At the HSE06 level, Mg3WO6 [R-3] shows a calculated direct gap Eg^dir of 4.91 eV. At the r²SCAN level, BaSe₂S [P2₁] shows a calculated direct gap Eg^dir of 1.48 eV. According to r²SCAN, AlTaO₄ [C2/m] has a calculated direct gap Eg^dir of 4.98 eV. Measurements on AgBiI4 (alloy, Fd-3m) find a smallest direct gap of 1.8 eV (film, UV-vis absorption). According to HSE06, AgBiI₄ [Imma] has a calculated direct gap Eg^dir of 2.10 eV.